GaAl4As3Sb2 in R3m | PET-OMat-S (machine-learned potential) | volume: 26.1 Å³ per atom
Ta2Nb2PN3 in C2 | DFT-PBEsol | volume: 11.9 Å³ per atom
3C-SiC | DFT (LDA) | volume: 10.1 Å³ per atom; vs experiment: volume = 10.35 Å³/atom (diffraction)
cubic Ba₂RuSnO₆ in Fm3̄m, #225 | DFT-PBE | volume: 14.1 Å³ per atom